DFT results

When bulk B2Cr (P6/mmm) is measured, the band gap is 0 eV (a metal, no gap). At the DFT (LDA) level, the AlB2-type B2Cr(11-20) surface in No. 191 (7.4 Å slab) shows a calculated band-gap energy of 0.00 eV.
According to PET-MAD-S 1.6 (machine-learned potential), Li4SiGeS6 in Cm has a volume of 19.7 Å^3/atom.
According to DFT-PBEsol, SrAu2AgZn2 in P-3m1 (remark: without LO-TO splitting) has a highest phonon wavenumber at q = 0 (without LO–TO splitting) of 179 cm-1.
At the r2SCAN+D3(BJ) level, gold silver antimonide (Au4Ag7Sb) in No. 12 shows an electronic density of states near the Fermi level (within about 0.4 eV) of 0.242 states/eV per atom.
According to DFT (LDA), As2Ga3P in No. 12 has an electronic density of states near the Fermi level (within about 0.4 eV) of 0.483 states/eV per atom.
At the DFT-r2SCAN level, a substitutional Co impurity at the Mn site (next to 4 Mn and 4 Si) in Heusler-type Mn3Si (site fraction 1/24) shows an electronic density of states near the Fermi level (within about 0.4 eV) of 0.724 states/eV per atom, a degree of spin polarisation around EF of 22.56 %, a total magnetic moment per cell of 57.02 μ_B and a maximum atom-resolved spin moment of 2.890 μ_B.
According to PET-OMat-S+D3(BJ) (machine-learned potential), a substitutional C impurity at the N site (5-fold site) in magnesium nitride (Mg3N2) in No. 194 (site fraction 1/28) has a ΔE_sub of 4.46 eV.
According to vdW-DF-C09, CsRbSb2S4 in C2 (remark: doubtful: it includes the strain energy of another functional's geometry) has a formation energy per atom of -0.90 eV atom⁻¹.
According to DFT-HSE06, a substitutional Sb impurity at the Nb site in barium lanthanum niobium oxide (Ba2LaNbO6) in No. 12 (site fraction 1/4) (remark: doubtful: it includes the strain energy of another functional's geometry) has a ΔE_sub of 4.40 eV.
According to DFT-r2SCAN, the (010) surface of LaYPd2In4 in Amm2 (11.4 Å film) has a workfunction of 3.87 eV.
According to r2SCAN+rVV10, Ba6PtAs2 in P-1 has an electronic density of states near the Fermi level (within about 0.4 eV) of 0.642 states/eV per atom.
According to DFT-HSE06, MnCrIr6 intermetallic in No. 187 has a net magnetic moment μ of 0.54 μB/atom.